Simulation summary

Compound, Space group, Theory, Result, expt.
Hg7Mn3F20, R-3m, "a learned potential, on a structure that the potential relaxed and DFT didn't", "mean atomic volume of the structure optimised with a machine-learned potential and not with DFT 13.02 Å^3/atom; E_f (MLIP energy and geometry, not DFT-relaxed) -1.952 eV/atom; ΔE_MLIP vs. competing phases (MLIP-relaxed, not DFT-relaxed) -4 meV atom⁻¹", -
LiVSiO5, No. 67, r2SCAN+U, E_form -2.62 eV/atom, -
Cs2MnPdF6, No. 225, r2SCAN+rVV10, net magnetic moment μ 0.30 Bohr magnetons per atom, -
RbBa2Ta3O10, No. 123, HSE06, calculated energy gap 3.45 eV, -
FePtGe2, No. 12, r2SCAN, net magnetic moment μ 0.00 Bohr magnetons per atom, -
Ba5Sb3, No. 140, r2SCAN, volume per atom 41.6 Å^3/atom, -
LiMnMoF6, P-31c, r2SCAN, bipolar splitting energy 0.31 eV, -
NbFeGa, Cmcm, r2SCAN, E_form -0.27 eV/atom, -
anhydrous beryllium sulfate (BeSO4), No. 152, r2SCAN, volume per atom 10.6 Å^3/atom, BeSO4 (I-4): volume 11.59 Å³/atom (diffraction)
Cd(NH2)I, Pmma, optB86b-vdW, ΔE_vac across an isolated layer 0.00 eV, -
Cs2NiVF6, No. 225, r2SCAN+U, net magnetic moment μ 0.50 Bohr magnetons per atom, -
KSi2BO6, No. 1, HSE06, calculated energy gap 6.49 eV, -
bismuth(III) iodide (BiI3), No. 4, PBE, calculated minimum direct energy gap 1.95 eV, "BiI3 (R-3): smallest direct gap 1.96 eV (single crystal, spectroscopic ellipsometry)"
CaNi2P2, No. 139, r2SCAN+rVV10, net magnetic moment μ 0.00 Bohr magnetons per atom, -
CoCr2O7, No. 63, "PET-OMat, harmonic (on a structure that the potential relaxed and DFT didn't)", lowest Γ-point optical phonon frequency from a machine-learned potential (negative if imaginary) -14 cm^-1; highest Γ-point phonon frequency without LO-TO splitting (machine-learning potential) 952 cm^-1; minimum phonon frequency over cell-doubling q-points with a machine-learned interatomic potential (negative values denote imaginary frequencies) 7 cm^-1; highest phonon wavenumber calculated with a machine-learning force field 994 cm^-1, -
Cs3SbSe3, P213, HSEsol, E_form -1.08 eV/atom, -
CsPbSb, No. 44, r2SCAN+rVV10, B_0 14 GPa; shear elastic modulus 9 GPa; modulus of elasticity 21 GPa, -
TlFeBr3, No. 74, r2SCAN, calculated energy gap 0.87 eV, -
Mn3GaB, Pm-3m, r2SCAN, largest local moment 3.03 μB; saturation magnetization 1.72 T; magnitude of the spin polarization at the Fermi level 16 %; E(lowest non-FM order) − E(FM) 54 meV per magnetic atom, -
strontium metatantalate (SrTa2O6), No. 55, r2SCAN, volume per atom 13.4 Å^3/atom, SrTa2O6 (Pnma): volume 13.12 Å³/atom (diffraction)
Ni4Al4SnSi, P3m1, PBE, volume per atom 14.3 Å^3/atom, -
Li3FeAl2O6, No. 12, r2SCAN+U, E_form -2.66 eV/atom, -
As4Te2S3, No. 11, r2SCAN+D4, volume per atom 29.0 Å^3/atom, -
KCaPS4, No. 11, PBE, E_form -1.15 eV/atom, -